Relaxed structures from a DFT study of interstitial Ta in Sb2Se3 (Pnma)

They can include metastable forms and reference structures, such as a clean host or a free molecule. Learned potentials proposed many of the starting structures, and made any amorphous part.

A periodic cell (Sb24Se36Ta, charge +5), relaxed in HSE06 with forces of up to 0.19 eV/Å left:
61
Lattice="0 0 -11.609 0 -11.9659 0 -12.0115 0 0" pbc="T T T"
Sb -4.382 -5.001 -11.312
Sb -4.384 -0.972 -11.152
Sb -4.356 -9.053 -11.144
Se -10.234 -9.204 -10.935
Se -10.543 -4.976 -10.861
Se -10.27 -0.806 -10.946
Se -6.784 -5.022 -10.279
Ta -8.533 -10.984 -10.05
Se -6.83 -9.059 -10.12
Se -6.84 -0.951 -10.074
Sb -11.807 -10.965 -9.791
Se -3.638 -7.039 -9.48
Se -3.653 -2.977 -9.483
Se -3.537 -10.987 -9.387
Sb -11.601 -3.033 -9.374
Sb -11.637 -6.878 -9.338
Se -9.428 -7.007 -7.965
Se -9.426 -2.933 -7.96
Se -9.551 -10.98 -7.88
Sb -5.67 -6.953 -7.744
Sb -5.683 -3.017 -7.733
Sb -5.608 -10.953 -7.616
Se -0.5 -4.973 -7.518
Se -0.587 -8.935 -7.226
Se -0.593 -0.991 -7.207
Se -4.438 -4.986 -6.502
Se -4.435 -8.885 -6.414
Se -4.438 -1.053 -6.434
Sb -10.13 -4.964 -6.324
Sb -10.359 -8.763 -5.954
Sb -10.36 -1.156 -5.942
Sb -1.682 -10.925 -5.462
Se -7.45 -11.025 -5.276
Se -7.531 -6.949 -5.21
Sb -1.8 -6.948 -5.203
Se -7.533 -3.114 -5.217
Sb -1.801 -2.92 -5.216
Se -11.405 -10.944 -4.278
Se -11.364 -6.872 -4.313
Se -11.378 -3.056 -4.312
Sb -6.322 -8.984 -3.953
Sb -6.316 -1.078 -3.962
Sb -6.347 -5.031 -3.824
Se -2.477 -8.944 -3.551
Se -2.494 -0.953 -3.556
Se -2.432 -4.954 -3.467
Se -8.626 -1.1 -2.551
Se -8.63 -8.946 -2.543
Se -8.572 -5.018 -2.3
Sb -0.353 -8.88 -2.011
Sb -0.355 -0.976 -2.022
Se -5.379 -11.003 -1.764
Sb -0.335 -4.923 -1.693
Se -5.457 -7.055 -1.523
Se -5.455 -2.964 -1.496
Sb -7.838 -11.013 -1.219
Se -1.467 -10.912 -0.622
Se -1.512 -6.97 -0.544
Sb -7.806 -6.945 -0.52
Sb -7.818 -3.126 -0.513
Se -1.511 -2.864 -0.546

A periodic cell (Sb24Se36Ta, charge +4, net moment 1 μB), relaxed in HSE06 with forces of up to 0.17 eV/Å left:
61
Lattice="0 0 -11.609 0 -11.9659 0 -12.0115 0 0" pbc="T T T"
Sb -4.373 -5.023 -11.311
Sb -4.371 -9.069 -11.098
Sb -4.39 -0.986 -11.109
Se -10.313 -0.789 -10.95
Se -10.287 -9.188 -10.934
Se -10.505 -4.975 -10.883
Se -6.765 -5.035 -10.269
Se -6.841 -9.016 -10.121
Se -6.852 -1.028 -10.104
Sb -11.957 -10.955 -10.05
Ta -8.521 -10.996 -9.985
Se -3.615 -7.048 -9.465
Se -3.617 -3 -9.471
Se -3.529 -11.007 -9.354
Sb -11.571 -6.92 -9.436
Sb -11.573 -3.017 -9.438
Se -9.417 -6.994 -7.964
Se -9.419 -2.914 -7.975
Se -9.513 -10.946 -7.819
Sb -5.665 -6.958 -7.754
Sb -5.663 -3.026 -7.751
Sb -5.643 -10.972 -7.639
Se -0.507 -4.962 -7.504
Se -0.571 -8.907 -7.204
Se -0.579 -0.974 -7.205
Se -4.43 -4.995 -6.503
Se -4.443 -8.912 -6.434
Sb -10.158 -4.941 -6.352
Se -4.441 -1.052 -6.442
Sb -10.322 -8.763 -5.966
Sb -10.324 -1.106 -5.981
Sb -1.673 -10.898 -5.5
Se -7.425 -11.042 -5.253
Sb -1.769 -6.937 -5.306
Sb -1.769 -2.894 -5.317
Se -7.508 -6.988 -5.212
Se -7.516 -3.11 -5.22
Se -11.403 -10.93 -4.294
Se -11.375 -6.865 -4.311
Se -11.388 -3.007 -4.307
Sb -6.291 -9.002 -3.944
Sb -6.294 -1.101 -3.944
Sb -6.357 -5.045 -3.811
Se -2.476 -8.915 -3.599
Se -2.492 -0.95 -3.607
Se -2.451 -4.937 -3.529
Se -8.596 -8.966 -2.531
Se -8.6 -1.104 -2.526
Se -8.566 -5.034 -2.321
Sb -0.355 -8.832 -2.077
Sb -0.358 -1.001 -2.101
Sb -0.397 -4.91 -1.817
Se -5.369 -11.017 -1.738
Se -5.448 -7.057 -1.517
Se -5.451 -2.996 -1.494
Sb -7.82 -11.025 -1.171
Se -1.528 -10.894 -0.72
Se -1.504 -6.952 -0.571
Se -1.503 -2.861 -0.576
Sb -7.807 -6.969 -0.526
Sb -7.815 -3.134 -0.5

A periodic cell (Sb24Se36Ta, charge +3, net moment 2 μB), relaxed in HSE06 with forces of up to 0.10 eV/Å left:
61
Lattice="0 0 -11.609 0 -11.9659 0 -12.0115 0 0" pbc="T T T"
Sb -4.33 -4.996 -11.313
Sb -4.37 -9.031 -11.175
Sb -4.389 -0.968 -11.189
Se -10.319 -9.156 -10.893
Se -10.505 -4.995 -10.889
Se -10.333 -0.851 -10.906
Se -6.736 -5.015 -10.295
Ta -8.532 -10.995 -10.216
Se -6.757 -9.039 -10.014
Se -6.751 -0.961 -9.998
Sb -11.759 -10.974 -9.561
Se -3.611 -7.019 -9.495
Sb -11.593 -3.02 -9.452
Se -3.628 -2.985 -9.502
Se -3.489 -10.982 -9.42
Sb -11.59 -6.95 -9.446
Se -9.448 -6.991 -7.959
Se -9.453 -2.958 -7.963
Se -9.65 -10.97 -7.912
Sb -5.59 -10.947 -7.769
Sb -5.647 -6.951 -7.768
Sb -5.654 -3.003 -7.758
Se -0.543 -4.98 -7.429
Se -0.633 -8.918 -7.209
Se -0.637 -1.007 -7.203
Se -4.43 -8.892 -6.459
Se -4.407 -4.973 -6.499
Se -4.437 -1.038 -6.466
Sb -10.228 -4.969 -6.271
Sb -10.331 -8.829 -6.052
Sb -10.332 -1.109 -6.062
Sb -1.713 -10.913 -5.413
Se -7.464 -11.031 -5.324
Sb -1.77 -6.913 -5.286
Sb -1.782 -2.949 -5.27
Se -7.52 -6.958 -5.227
Se -7.521 -3.113 -5.23
Se -11.414 -10.949 -4.29
Se -11.379 -6.913 -4.315
Se -11.391 -3.021 -4.305
Sb -6.317 -9 -4.008
Sb -6.306 -1.067 -4.019
Sb -6.344 -5.03 -3.832
Se -2.496 -8.911 -3.58
Se -2.51 -0.978 -3.574
Se -2.476 -4.953 -3.478
Se -8.603 -8.943 -2.571
Se -8.603 -1.101 -2.576
Se -8.542 -5.016 -2.276
Sb -0.38 -8.917 -2.021
Sb -0.382 -0.94 -2.024
Se -5.356 -10.995 -1.764
Sb -0.378 -4.932 -1.81
Se -5.432 -7.057 -1.542
Se -5.428 -2.965 -1.53
Sb -7.829 -11.006 -1.246
Se -1.502 -10.905 -0.647
Se -1.497 -6.97 -0.552
Se -1.493 -2.883 -0.557
Sb -7.762 -6.96 -0.489
Sb -7.779 -3.088 -0.514

A periodic cell (Sb24Se36Ta, charge +2, net moment 1 μB), relaxed in HSE06:
61
Lattice="0 0 -11.609 0 -11.9659 0 -12.0115 0 0" pbc="T T T"
Sb -4.224 -9.005 -11.257
Sb -4.234 -4.99 -11.24
Sb -4.256 -1.013 -11.231
Se -10.533 -1.081 -10.968
Se -10.592 -4.999 -10.875
Se -10.28 -9.017 -10.544
Se -6.569 -9.003 -10.178
Se -6.589 -4.986 -10.175
Se -6.586 -1.081 -10.136
Sb -11.83 -3.009 -9.735
Sb -11.726 -11.101 -9.581
Se -3.483 -10.997 -9.422
Se -3.474 -7.015 -9.431
Sb -11.74 -6.942 -9.381
Se -3.448 -3.016 -9.4
Se -9.624 -11.052 -8.006
Sb -5.686 -11.065 -7.99
Sb -5.667 -6.911 -7.975
Se -9.657 -2.995 -7.979
Se -9.607 -6.965 -7.886
Sb -5.543 -2.986 -7.841
Se -0.724 -9.018 -7.278
Se -0.696 -5.01 -7.27
Se -0.736 -0.956 -7.177
Se -4.605 -8.984 -6.612
Se -4.497 -5.028 -6.475
Se -4.499 -0.953 -6.466
Sb -10.326 -1.073 -6.272
Sb -10.4 -8.966 -6.172
Sb -10.36 -4.875 -6.163
Sb -1.929 -6.863 -5.543
Sb -1.836 -11.054 -5.35
Se -7.629 -11.059 -5.28
Sb -1.863 -2.955 -5.281
Se -7.606 -7.043 -5.232
Se -7.548 -3.066 -5.197
Sb -6.233 -9.059 -4.33
Se -11.481 -3.013 -4.321
Se -11.704 -7.203 -4.249
Se -11.591 -10.81 -4.035
Sb -6.446 -1.047 -3.868
Sb -6.398 -5.051 -3.844
Se -2.969 -8.839 -3.732
Se -2.566 -4.995 -3.57
Se -2.561 -1.038 -3.507
Ta -0.887 -9.116 -2.53
Se -8.511 -5.046 -2.264
Se -8.554 -1.024 -2.256
Se -8.319 -9.067 -2.214
Sb -0.439 -5.017 -1.972
Sb -0.374 -1.047 -1.949
Se -5.371 -3.023 -1.568
Se -5.345 -11.025 -1.493
Se -5.223 -6.971 -1.533
Sb -10.638 -7.99 -1.3
Se -1.387 -10.844 -0.802
Se -1.382 -7.207 -0.745
Sb -7.743 -3.049 -0.562
Se -1.588 -3.015 -0.608
Sb -7.557 -7.005 -0.464
Sb -7.685 -11.051 -0.439

A periodic cell (Sb24Se36Ta, charge +1), relaxed in HSE06 with forces of up to 0.12 eV/Å left:
61
Lattice="0 0 -11.609 0 -11.9659 0 -12.0115 0 0" pbc="T T T"
Sb -4.27 -9.019 -11.306
Sb -4.267 -5.008 -11.319
Sb -4.3 -1 -11.31
Se -10.437 -1.1 -10.823
Se -10.327 -8.959 -10.668
Se -10.4 -4.894 -10.727
Se -6.645 -9.008 -10.262
Se -6.62 -5.017 -10.273
Se -6.637 -1.083 -10.222
Se -3.544 -11.009 -9.484
Se -3.501 -7.03 -9.51
Sb -11.768 -2.968 -9.49
Se -3.48 -3.044 -9.48
Sb -11.78 -10.966 -9.385
Sb -11.767 -7.082 -9.338
Se -9.56 -11.001 -8.055
Sb -5.739 -10.999 -8.014
Sb -5.688 -6.977 -8.021
Sb -5.625 -2.982 -7.977
Se -9.583 -6.952 -7.915
Se -9.604 -2.954 -7.938
Se -0.651 -9.001 -7.444
Se -0.719 -5.027 -7.278
Se -0.701 -0.879 -7.303
Se -4.602 -8.988 -6.631
Se -4.549 -5.033 -6.58
Se -4.564 -0.958 -6.578
Sb -10.345 -1.017 -6.306
Sb -10.402 -8.836 -6.167
Sb -10.441 -4.922 -6.019
Sb -1.961 -6.688 -5.423
Se -7.62 -11.065 -5.329
Se -7.6 -7.055 -5.297
Se -7.531 -3.076 -5.279
Sb -2.046 -2.964 -5.229
Sb -1.937 -11.128 -5.053
Se -11.566 -2.938 -4.465
Se -11.553 -6.966 -4.421
Sb -6.329 -9.067 -4.208
Sb -6.311 -5.055 -3.994
Sb -6.356 -1.063 -4.018
Se -11.694 -10.63 -3.83
Se -3.002 -9.004 -3.629
Se -2.534 -4.945 -3.577
Se -2.616 -1.111 -3.464
Se -8.48 -5.041 -2.374
Se -8.515 -1.035 -2.362
Se -8.414 -9.075 -2.344
Ta -1.145 -9.429 -2.106
Se -5.364 -3.04 -1.668
Se -5.371 -11.042 -1.576
Se -5.296 -7.007 -1.63
Sb -11.527 -4.432 -1.513
Sb -11.701 -1.527 -1.528
Sb -10.96 -7.881 -1.402
Se -1.453 -7.327 -0.739
Se -1.564 -11.18 -0.613
Sb -7.728 -11.037 -0.561
Sb -7.639 -7.042 -0.581
Sb -7.731 -3.044 -0.644
Se -1.521 -3.075 -0.474

A periodic cell (Sb24Se36Ta, net moment 1 μB), relaxed in HSE06:
61
Lattice="0 0 -11.609 0 -11.9659 0 -12.0115 0 0" pbc="T T T"
Sb -4.22 -8.978 -11.258
Sb -4.266 -4.957 -11.267
Sb -4.249 -0.953 -11.241
Se -10.466 -8.959 -10.908
Se -10.555 -4.992 -10.866
Se -10.571 -0.959 -10.821
Se -6.622 -8.934 -10.195
Se -6.622 -4.964 -10.248
Se -6.62 -0.974 -10.19
Sb -11.922 -10.917 -9.599
Sb -11.75 -6.966 -9.583
Se -3.461 -6.923 -9.457
Sb -11.823 -3.043 -9.503
Se -3.51 -2.975 -9.453
Se -3.51 -10.935 -9.434
Se -9.625 -10.914 -8.122
Se -9.593 -6.994 -8.058
Se -9.591 -2.982 -8.068
Sb -5.667 -10.907 -7.884
Sb -5.601 -6.887 -7.901
Sb -5.659 -2.973 -7.888
Se -0.688 -0.93 -7.306
Se -0.713 -5 -7.249
Se -0.708 -8.986 -7.126
Se -4.493 -8.862 -6.558
Se -4.518 -0.993 -6.58
Se -4.471 -4.911 -6.5
Sb -10.284 -8.95 -6.314
Sb -10.323 -0.997 -6.336
Sb -10.342 -4.936 -6.201
Sb -1.77 -3.011 -5.372
Se -7.437 -10.985 -5.288
Sb -2.133 -10.986 -5.266
Sb -1.713 -7.117 -5.235
Se -7.534 -6.995 -5.249
Se -7.543 -2.989 -5.239
Se -11.373 -2.957 -4.483
Se -11.344 -6.948 -4.296
Se -10.732 -10.995 -3.975
Sb -6.311 -8.972 -3.968
Sb -6.299 -1.024 -3.958
Sb -6.409 -5.001 -3.871
Se -2.444 -4.915 -3.542
Se -2.527 -9.121 -3.402
Se -2.517 -0.938 -3.435
Ta -0.772 -11.092 -2.804
Se -8.431 -8.951 -2.297
Se -8.543 -4.961 -2.301
Se -8.418 -0.975 -2.295
Sb -0.346 -4.871 -1.866
Sb -11.632 -8.557 -1.685
Se -5.346 -6.947 -1.598
Se -5.365 -2.957 -1.575
Sb -11.546 -1.532 -1.611
Se -5.315 -10.93 -1.545
Se -1.476 -6.953 -0.698
Sb -7.726 -2.988 -0.552
Se -1.544 -2.921 -0.579
Sb -7.66 -10.946 -0.483
Sb -7.677 -6.973 -0.506
Se -1.537 -10.666 -0.399

A periodic cell (Sb24Se36Ta, charge -1), relaxed in HSE06:
61
Lattice="0 0 -11.609 0 -11.9659 0 -12.0115 0 0" pbc="T T T"
Sb -4.236 -4.963 -11.259
Sb -4.217 -8.976 -11.225
Sb -4.223 -0.938 -11.214
Se -10.544 -9.044 -10.939
Se -10.58 -0.888 -10.876
Se -10.59 -4.997 -10.821
Se -6.625 -8.938 -10.179
Se -6.594 -4.975 -10.235
Se -6.623 -0.997 -10.167
Sb -0.137 -10.94 -9.895
Sb -11.766 -6.974 -9.525
Sb -11.821 -3.055 -9.462
Se -3.575 -10.935 -9.382
Se -3.461 -6.935 -9.434
Se -3.479 -2.994 -9.432
Se -9.645 -10.933 -8.145
Se -9.565 -7.05 -8.094
Se -9.575 -2.917 -8.099
Sb -5.737 -10.925 -7.851
Sb -5.613 -6.891 -7.891
Sb -5.635 -2.985 -7.896
Se -0.693 -4.969 -7.361
Se -0.72 -0.943 -7.215
Se -0.731 -8.976 -7.139
Se -4.507 -8.88 -6.565
Se -4.511 -0.994 -6.574
Se -4.478 -4.93 -6.489
Sb -10.271 -8.998 -6.41
Sb -10.288 -0.952 -6.423
Sb -10.401 -4.945 -6.155
Sb -1.754 -7.135 -5.277
Sb -1.777 -2.873 -5.318
Se -7.375 -10.993 -5.239
Sb -2.079 -10.969 -5.228
Se -7.524 -7.018 -5.214
Se -7.535 -2.994 -5.221
Se -11.371 -3.015 -4.473
Se -11.38 -6.874 -4.38
Se -10.63 -10.979 -3.955
Sb -6.242 -8.97 -3.943
Sb -6.39 -5.006 -3.87
Sb -6.257 -1.053 -3.935
Se -2.508 -4.919 -3.543
Se -2.536 -9.078 -3.401
Se -2.464 -0.905 -3.406
Ta -0.656 -10.939 -2.807
Se -8.364 -8.98 -2.286
Se -8.529 -4.971 -2.298
Se -8.379 -0.984 -2.275
Sb -0.444 -4.905 -1.892
Sb -11.506 -8.427 -1.711
Se -5.347 -6.948 -1.562
Se -5.348 -2.977 -1.556
Sb -11.544 -1.453 -1.645
Se -5.287 -10.949 -1.5
Se -1.5 -6.989 -0.68
Se -1.533 -2.867 -0.611
Sb -7.703 -6.987 -0.52
Sb -7.71 -2.991 -0.533
Sb -7.644 -10.962 -0.444
Se -1.693 -10.877 -0.416

A periodic cell (Sb24Se36Ta, charge +3), relaxed in HSE06 with forces of up to 0.11 eV/Å left:
61
Lattice="0 0 -11.609 0 -11.9659 0 -12.0115 0 0" pbc="T T T"
Sb -4.37 -4.967 -11.244
Sb -4.466 -9.018 -11.078
Se -10.295 -8.94 -11.076
Sb -4.536 -0.913 -11.065
Se -10.432 -0.924 -11.031
Se -10.556 -5.034 -10.937
Se -6.748 -5.018 -10.194
Ta -9.098 -10.917 -10.113
Se -6.907 -9.029 -10.053
Se -6.951 -0.917 -10.005
Sb -11.861 -11.123 -9.564
Sb -11.642 -7.023 -9.491
Se -3.606 -7.022 -9.431
Sb -11.645 -3.083 -9.42
Se -3.641 -2.939 -9.442
Se -3.595 -10.955 -9.349
Se -9.45 -7.009 -8.052
Se -9.426 -2.973 -8.051
Sb -5.67 -6.934 -7.764
Se -8.958 -10.926 -7.725
Sb -5.712 -10.949 -7.692
Sb -5.687 -2.993 -7.746
Se -0.505 -4.966 -7.492
Se -0.477 -9.047 -7.382
Se -0.391 -0.905 -7.397
Se -4.47 -4.957 -6.464
Se -4.488 -8.896 -6.435
Se -4.482 -1.027 -6.433
Sb -10.163 -4.994 -6.328
Sb -10.25 -8.832 -6.109
Sb -10.171 -1.119 -6.081
Sb -1.652 -10.932 -5.472
Sb -1.769 -6.933 -5.361
Sb -1.736 -3.005 -5.351
Se -7.522 -6.99 -5.18
Se -7.531 -3.061 -5.181
Se -7.343 -11.031 -5.104
Se -11.353 -6.909 -4.444
Se -11.32 -2.997 -4.424
Se -11.35 -10.968 -4.345
Sb -6.227 -8.954 -3.894
Sb -6.221 -1.112 -3.899
Sb -6.405 -5.033 -3.762
Se -2.465 -8.924 -3.684
Se -2.477 -1.004 -3.681
Se -2.368 -4.964 -3.619
Se -8.546 -8.917 -2.493
Se -8.555 -1.113 -2.484
Se -8.593 -5.006 -2.262
Sb -0.377 -8.921 -2.07
Sb -0.392 -0.94 -2.076
Sb -0.245 -4.933 -1.736
Se -5.409 -10.975 -1.615
Se -5.431 -6.997 -1.484
Se -5.459 -2.997 -1.447
Sb -7.871 -11.004 -1.108
Se -1.532 -10.892 -0.777
Se -1.538 -6.95 -0.664
Se -1.529 -2.917 -0.651
Sb -7.825 -3.101 -0.453
Sb -7.793 -7.015 -0.45

A periodic cell (Sb24Se36Ta, charge +5), relaxed in DD-RSH-CAM with forces of up to 0.11 eV/Å left:
61
Lattice="0 0 -11.609 0 -11.9659 0 -12.0115 0 0" pbc="T T T"
Sb -4.366 -5.002 -11.306
Sb -4.348 -9.055 -11.156
Sb -4.379 -0.972 -11.159
Se -10.239 -9.205 -10.923
Se -10.544 -4.979 -10.871
Se -10.273 -0.802 -10.938
Se -6.772 -5.024 -10.27
Se -6.836 -9.064 -10.122
Se -6.849 -0.95 -10.071
Ta -8.54 -10.984 -10.037
Sb -11.826 -10.964 -9.752
Se -3.635 -7.046 -9.479
Se -3.652 -2.974 -9.482
Se -3.529 -10.989 -9.383
Sb -11.646 -6.893 -9.351
Sb -11.61 -3.023 -9.381
Se -9.433 -6.999 -7.966
Se -9.424 -2.94 -7.964
Se -9.551 -10.98 -7.874
Sb -5.683 -6.957 -7.745
Sb -5.694 -3.013 -7.731
Sb -5.614 -10.953 -7.618
Se -0.507 -4.974 -7.505
Se -0.59 -8.928 -7.239
Se -0.594 -0.991 -7.216
Se -4.445 -4.988 -6.496
Se -4.432 -8.886 -6.406
Se -4.432 -1.049 -6.429
Sb -10.139 -4.962 -6.307
Sb -10.345 -8.774 -5.971
Sb -10.342 -1.151 -5.96
Sb -1.697 -10.92 -5.438
Se -7.451 -11.029 -5.29
Se -7.529 -6.955 -5.218
Sb -1.8 -6.936 -5.216
Se -7.529 -3.111 -5.225
Sb -1.795 -2.931 -5.226
Se -11.399 -10.947 -4.275
Se -11.361 -6.879 -4.311
Se -11.371 -3.048 -4.303
Sb -6.313 -8.989 -3.956
Sb -6.302 -1.075 -3.965
Sb -6.338 -5.031 -3.824
Se -2.494 -0.953 -3.555
Se -2.484 -8.939 -3.547
Se -2.433 -4.954 -3.466
Se -8.641 -8.94 -2.551
Se -8.634 -1.105 -2.56
Se -8.578 -5.019 -2.308
Sb -0.343 -8.884 -2.013
Sb -0.346 -0.966 -2.019
Se -5.377 -11.004 -1.771
Sb -0.314 -4.919 -1.685
Se -5.454 -7.058 -1.531
Se -5.453 -2.965 -1.504
Sb -7.846 -11.012 -1.22
Se -1.465 -10.905 -0.606
Sb -7.813 -6.955 -0.522
Se -1.511 -6.967 -0.542
Sb -7.826 -3.12 -0.513
Se -1.515 -2.86 -0.543

A periodic cell (Sb24Se36Ta, charge +4, net moment 1 μB), relaxed in DD-RSH-CAM with forces of up to 0.11 eV/Å left:
61
Lattice="0 0 -11.609 0 -11.9659 0 -12.0115 0 0" pbc="T T T"
Sb -4.358 -5.028 -11.304
Sb -4.352 -9.071 -11.108
Sb -4.374 -0.992 -11.118
Se -10.284 -9.186 -10.932
Se -10.507 -4.977 -10.895
Se -10.313 -0.783 -10.949
Se -6.754 -5.038 -10.253
Se -6.839 -9.026 -10.129
Se -6.849 -1.024 -10.104
Ta -8.514 -10.994 -9.969
Sb -11.968 -10.95 -10.029
Se -3.614 -7.054 -9.46
Sb -11.577 -6.934 -9.45
Sb -11.581 -3.004 -9.45
Se -3.616 -3.006 -9.468
Se -3.526 -11.013 -9.349
Se -9.415 -6.983 -7.969
Se -9.42 -2.92 -7.978
Se -9.531 -10.943 -7.817
Sb -5.682 -6.964 -7.751
Sb -5.676 -3.024 -7.75
Sb -5.653 -10.975 -7.639
Se -0.518 -4.952 -7.487
Se -0.582 -8.899 -7.212
Se -0.587 -0.972 -7.218
Se -4.435 -5 -6.498
Se -4.444 -8.918 -6.427
Se -4.439 -1.05 -6.434
Sb -10.165 -4.939 -6.335
Sb -10.317 -8.757 -5.979
Sb -10.317 -1.102 -5.998
Sb -1.686 -10.896 -5.484
Se -7.424 -11.05 -5.264
Sb -1.767 -6.928 -5.322
Sb -1.763 -2.895 -5.323
Se -7.507 -6.998 -5.217
Se -7.514 -3.113 -5.225
Se -11.399 -10.925 -4.289
Se -11.375 -6.858 -4.3
Se -11.382 -3.007 -4.293
Sb -6.279 -9.011 -3.946
Sb -6.277 -1.102 -3.946
Sb -6.347 -5.048 -3.806
Se -2.486 -8.913 -3.598
Se -2.506 -0.942 -3.601
Se -2.45 -4.933 -3.533
Se -8.604 -8.965 -2.534
Se -8.606 -1.112 -2.53
Se -8.578 -5.038 -2.333
Sb -0.348 -8.835 -2.083
Sb -0.352 -0.991 -2.108
Sb -0.393 -4.902 -1.807
Se -5.356 -11.022 -1.744
Se -5.442 -7.067 -1.525
Se -5.445 -2.998 -1.502
Sb -7.817 -11.028 -1.171
Se -1.526 -10.884 -0.705
Se -1.504 -6.95 -0.563
Se -1.506 -2.848 -0.564
Sb -7.811 -6.974 -0.533
Sb -7.819 -3.135 -0.504

A periodic cell (Sb24Se36Ta, charge +3, net moment 2 μB), relaxed in DD-RSH-CAM:
61
Lattice="0 0 -11.609 0 -11.9659 0 -12.0115 0 0" pbc="T T T"
Sb -4.324 -4.997 -11.313
Sb -4.357 -9.03 -11.18
Sb -4.376 -0.969 -11.194
Se -10.316 -9.158 -10.899
Se -10.502 -4.995 -10.896
Se -10.33 -0.851 -10.908
Se -6.738 -5.016 -10.29
Ta -8.534 -10.996 -10.208
Se -6.759 -9.039 -10.012
Se -6.753 -0.963 -9.998
Sb -11.777 -10.975 -9.567
Sb -11.602 -6.953 -9.451
Se -3.602 -7.021 -9.49
Sb -11.604 -3.018 -9.456
Se -3.619 -2.985 -9.497
Se -3.478 -10.983 -9.418
Se -9.448 -6.991 -7.966
Se -9.452 -2.958 -7.969
Se -9.652 -10.971 -7.908
Sb -5.595 -10.946 -7.767
Sb -5.657 -6.95 -7.767
Sb -5.664 -3.004 -7.756
Se -0.555 -4.979 -7.427
Se -0.637 -8.916 -7.213
Se -0.641 -1.008 -7.207
Se -4.427 -8.889 -6.452
Se -4.409 -4.972 -6.493
Se -4.433 -1.038 -6.461
Sb -10.227 -4.969 -6.269
Sb -10.324 -8.829 -6.053
Sb -10.325 -1.11 -6.062
Sb -1.721 -10.913 -5.409
Se -7.465 -11.032 -5.33
Sb -1.775 -6.907 -5.288
Sb -1.787 -2.954 -5.269
Se -7.521 -6.959 -5.234
Se -7.522 -3.114 -5.236
Se -11.412 -10.95 -4.284
Se -11.378 -6.913 -4.307
Se -11.389 -3.021 -4.295
Sb -6.306 -8.998 -4.011
Sb -6.294 -1.069 -4.022
Sb -6.333 -5.03 -3.834
Se -2.497 -8.912 -3.573
Se -2.511 -0.975 -3.566
Se -2.487 -4.952 -3.468
Se -8.611 -8.938 -2.578
Se -8.61 -1.106 -2.584
Se -8.549 -5.016 -2.283
Sb -0.369 -8.915 -2.022
Sb -0.37 -0.939 -2.024
Se -5.354 -10.996 -1.774
Sb -0.367 -4.93 -1.803
Se -5.429 -7.058 -1.549
Se -5.423 -2.966 -1.537
Sb -7.834 -11.007 -1.25
Se -1.503 -10.902 -0.64
Sb -7.769 -6.965 -0.491
Se -1.497 -6.971 -0.544
Sb -7.786 -3.083 -0.516
Se -1.492 -2.878 -0.548

A periodic cell (Sb24Se36Ta, charge +2, net moment 1 μB), relaxed in DD-RSH-CAM:
61
Lattice="0 0 -11.609 0 -11.9659 0 -12.0115 0 0" pbc="T T T"
Sb -4.219 -9.006 -11.259
Sb -4.231 -4.99 -11.246
Sb -4.25 -1.015 -11.234
Se -10.528 -1.077 -10.977
Se -10.594 -5.003 -10.886
Se -10.277 -9.017 -10.543
Se -6.57 -9.003 -10.173
Se -6.592 -4.983 -10.176
Se -6.589 -1.085 -10.135
Sb -11.833 -3.006 -9.74
Sb -11.732 -11.099 -9.576
Se -3.476 -10.999 -9.422
Se -3.466 -7.014 -9.432
Sb -11.747 -6.949 -9.375
Se -3.44 -3.017 -9.399
Se -9.619 -11.052 -8.001
Sb -5.693 -11.061 -7.994
Sb -5.674 -6.913 -7.977
Se -9.652 -2.999 -7.98
Se -9.599 -6.963 -7.884
Sb -5.544 -2.984 -7.838
Se -0.721 -9.017 -7.281
Se -0.696 -5.002 -7.271
Se -0.737 -0.959 -7.174
Se -4.598 -8.983 -6.612
Se -4.496 -5.029 -6.466
Se -4.498 -0.947 -6.456
Sb -10.32 -1.082 -6.265
Sb -10.394 -8.97 -6.162
Sb -10.353 -4.886 -6.158
Sb -1.937 -6.855 -5.551
Se -7.631 -11.06 -5.29
Sb -1.846 -11.056 -5.35
Sb -1.866 -2.952 -5.282
Se -7.604 -7.046 -5.24
Se -7.547 -3.07 -5.205
Sb -6.23 -9.062 -4.328
Se -11.705 -7.195 -4.253
Se -11.48 -3.012 -4.312
Se -11.593 -10.806 -4.028
Sb -6.44 -1.049 -3.87
Sb -6.388 -5.054 -3.846
Se -2.972 -8.833 -3.737
Se -2.573 -4.995 -3.568
Se -2.569 -1.034 -3.504
Ta -0.896 -9.119 -2.518
Se -8.517 -5.047 -2.27
Se -8.563 -1.023 -2.26
Se -8.319 -9.069 -2.218
Sb -0.431 -5.017 -1.972
Sb -0.365 -1.04 -1.951
Se -5.374 -3.023 -1.575
Se -5.344 -11.027 -1.493
Se -5.22 -6.97 -1.538
Sb -10.632 -7.989 -1.304
Se -1.4 -10.846 -0.792
Se -1.381 -7.213 -0.738
Sb -7.753 -3.049 -0.562
Se -1.587 -3.01 -0.606
Sb -7.562 -7.001 -0.466
Sb -7.69 -11.056 -0.436
